Compound; Space group; Case; Theory; Remark; Result; experiment
SiGe; P-6m2; -1.5% biaxial strain in the (10-10) plane; DFT (PBE); -; "lattice parameter c 6.423 Å; density 3.878 g/cm^3; average nearest-neighbor distance ⟨d_NN⟩ 2.380 Å; shortest bond length from Ge to its first coordination sphere 2.405 Å; d_max from Ge to its first coordination shell 2.471 Å; ε_⊥ (normal to the (101̄0) plane) 0.663 %"; -
zinc blende cadmium(II) sulfide; -; +3% biaxial strain parallel to (111), zero out-of-plane strain; GW (G0W0 from PBE); -; theoretical band gap E_g 1.53 eV; unstrained CdS (sphalerite, F-43m): band gap 2.42 eV (298 K)
AlTaS₄; Cmmm; +2% [100] uniaxial strain, lateral dimensions fixed; revPBE; -; density of electronic states g(E) within roughly 0.2 eV on either side of the Fermi level 0.163 states/eV per atom; -
Li3PS2Se2; P-42m; Cmm2 order with 57% unlike pairs; DFT-LDA; doubtful: the cells may differ in a second way, such as a distortion that only some of them made, so their differences needn't come from the stated change; relative energy vs. Fmm2 ordering 2.694 meV per atom; -
Ba₃SrO₄; Pm3̄m; +4.5% axial strain in the [001] direction; rigid-ion Morse (force field); -; "ΔE vs. the undeformed cell 14.33 meV per atom; uniaxial stress (tension positive) 4.687 GPa"; -
6H-zinc(II) sulfide; -; -; MACE-MPA-0 (machine-learned potential); -; volume per atom 20.2 Å³/atom; ZnS (4-layer polytype, P63mc): volume 19.81 Å³/atom (diffraction)
Mo₃FeN₄; P2/m; -3% axial strain in the [010] direction; MACE-MPA-0 (machine-learned potential); -; "ΔE vs. the undeformed cell 13.45 meV per atom; uniaxial stress (tension positive) -15.64 GPa"; -
AlBN₂; R3m; +2% biaxial strain parallel to (0001), zero out-of-plane strain; PET-OMat-S (machine-learned potential); -; lowest zone-center optical phonon frequency (negative if imaginary) 306.2 cm⁻¹; -